HSE06 gives the (110) surface of SrCa2Au3 (P4/mmm) (12.9 Å film) a computed energy band gap of 0.00 eV.
PET-MAD-S 1.6 (machine-learned potential) predicts that the (100) surface of LaCu2P2 (I4/mmm) (3.9 Å film) has a surface energy γ of 1.07 J/m^2.
PBEsol predicts that Pt$_5$Rh$_3$ (I4/mmm) has an average DOS within approximately ±0.4 eV of the Fermi level of 1.573 states/eV per atom.
HSE06 predicts that V$_{\mathrm{Mn}}$[0] in a sheet of SnMnS$_4$ (36-atom cell, from the pure elements) has an E$_f$ of 6.36 eV.
r2SCAN+rVV10 predicts that AgCs$_2$F$_5$ (P4/mmm) has a formation energy from the elements of -2.20 eV atom⁻¹.
r2SCAN predicts that Hf$_{\mathrm{Ta}}$ (site 5 of 5) in W$_8$Nb$_3$Ta$_5$ (Cmm2) (10% Hf) has a lattice constant a of 3.226 Å, a b of 4.604 Å, a c of 36.33 Å, a doped-site bond distance d$_{avg}$, averaged over the 8 nearest neighbours of 2.829 Å and a per-atom volume change ΔV/V$_0$ of 0.520 %.
HSE12s gives ZnCaBa (P4/nmm) an average DOS within approximately ±0.2 eV of the Fermi level of 0.857 states/eV per atom.
HISS predicts that Sc$_4$CSe$_2$S (Cmmm) has an average DOS within approximately ±0.4 eV of the Fermi level of 0.253 states/eV per atom, a G$_H$ of 71.17 GPa, an E$_{Hill}$ of 174.1 GPa, a formation energy referenced to the Cmmm phases of Sc$_4$CSe$_3$ and Sc$_4$CS$_3$ of 65.35 meV per atom, a Poisson's ratio (Hill) of 0.223 and a polycrystalline P-wave velocity of 6.692 km s⁻¹.
HSE06 predicts that a (110)-oriented fluorite protactinium dioxide surface (9.5 Å film) has an average DOS within approximately ±0.2 eV of the Fermi level of 0.420 states/eV per atom.
HSE12+SOC predicts that a (11$\bar{2}$0)-oriented IrKS$_2$ surface (P$\bar{3}$m1) (3.7 Å film) has an ionization potential of 3.86 eV.
r2SCAN gives Si$_{\mathrm{Ge}}$ in Nb$_4$GeC$_2$Sb (P$\bar{6}$m2) (1 in 4) a lattice constant a of 3.316 Å, a c of 12.69 Å, a doped-site bond distance d$_{avg}$, averaged over the 6 nearest neighbours of 2.685 Å and a per-atom volume change ΔV/V$_0$ of -0.350 %.
PBEsol predicts that a neutral S vacancy (site 5 of 5) in MgZn5S5Se (Pm) (24-atom cell, from the pure elements) has an E$_f$ of 3.71 eV.
r2SCAN gives O$_{\mathrm{N}}$ in In$_4$NP$_3$ (Amm2) (1 in 4) a lattice constant a of 4.055 Å, a b of 8.057 Å, a c of 11.35 Å, a doped-site bond distance d$_{avg}$, averaged over the 4 nearest neighbours of 2.395 Å and a per-atom volume change ΔV/V$_0$ of 0.903 %.
PBEsol gives SrGa2Te4 (Cccm) a V/N of 31.8 Å3/atom. Measurements on SrGa2Te4 (Cccm) find a volume of 32.54 Å³/atom (diffraction).
HSE06 predicts that the (100) surface of Ag4Cu (I4/m) (9.5 Å film) (remark: doubtful) has a workfunction of 3.94 eV.
HSE06 gives a (11$\bar{2}$0)-oriented BeSrSbH surface (P3m1) (16.8 Å film) a surface energy γ of 0.75 J/m^2.
optB88-vdW gives iridium monosilicide (IrSi) (P2$_1$/c) (remark: doubtful: it includes the strain energy of another functional's geometry) a formation energy from the elements of -0.48 eV atom⁻¹. In the lab, IrSi (Pnma) shows a formation enthalpy of -129 kJ/mol.
WC predicts that a (10$\bar{1}$0)-oriented In$_3$RhCa$_3$Ge$_2$ surface (P$\bar{6}$2m) (19.0 Å film) has an average DOS within approximately ±0.2 eV of the Fermi level of 0.648 states/eV per atom.
TM gives a (001) slab of thallous carbonate (Tl$_2$CO$_3$) (C2/m) (12.8 Å film) a computed minimum direct energy gap of 2.948 eV.
r2SCAN gives Zn$_2$Sr$_4$Sb$_3$P (Cm) an electron band mass of 0.57 m0.
HSE06 predicts that Sn$_{\mathrm{W}}$ in zinc tungstate (ZnWO$_4$) (P2/c) (1 in 4) has a computed widest band gap in the vicinity of the Fermi level of 2.409 eV, a computed ε(lowest unoccupied) − ε(highest occupied) of 2.010 eV, a net spin magnetisation per cell of 2 Bohr magnetons and a largest single-site spin moment (m$_{max}$) of 0.841 Bohr magnetons.
r2SCAN+SOC predicts that V$_{\mathrm{Al}}$[0] (next to 8 Cu) in Al$_2$Cu$_8$NiRu (P3m1) (36-atom cell, from the pure elements) (remark: doubtful) has an E$_f$ of 1.49 eV.
HSE06 gives a (010)-oriented Sn$_3$CuNi$_3$ surface (Cm) (8.1 Å film) a computed energy band gap of 0.00 eV.
OFR2 gives a thin film exposing the (100) face of PtCo$_2$Si$_2$ (about 13 Å thick (on the ordered crystal's own axes), with Ir for the outermost Co) an average DOS within approximately ±0.2 eV of the Fermi level of 0.641 states/eV per atom.
r2SCAN predicts that Si$_3$C$_2$Ge (Pmn2$_1$) has a V/N of 12.8 Å3/atom.
PBEsol predicts that the (001) surface of TiCoGa2 (Cmcm) (9.2 Å film) has a workfunction of 4.31 eV.
AM05 predicts that Bi$_{\mathrm{Y}}$ in yttrium hexaboride (YB$_6$) (Pm$\bar{3}$m) (1 in 8) (remark: doubtful: it includes the strain energy of another functional's geometry) has an energy of substitution of 5.97 eV.
PBEsol predicts that Sn$_{\mathrm{Ni}}$ in fcc nickel (1 in 27) has an average DOS within approximately ±0.4 eV of the Fermi level of 1.501 states/eV per atom, a degree of spin polarisation around E$_F$ of -58.32 % and a largest single-site spin moment (m$_{max}$) of 0.640 Bohr magnetons.
HSE06 predicts that As$_{\mathrm{Si}}$ in Cu$_2$ScSi (Cmcm) (1 in 8) (remark: doubtful: it includes the strain energy of another functional's geometry) has an energy of substitution of -0.68 eV.
PBEsol predicts that In$_2$Au$_2$CuCo (C2/m) has a V/N of 18.3 Å3/atom.
r2SCAN predicts that Be25As2Te27 (R3m) (far pair) (remark: doubtful: the cell, or its vacuum, may be too small for this result) has a pair interaction energy E$_{int}$ (negative values indicate attraction) of -0.269 eV.
HSE06 gives B2 VRu (Pm-3m) an average DOS within approximately ±0.4 eV of the Fermi level of 1.155 states/eV per atom.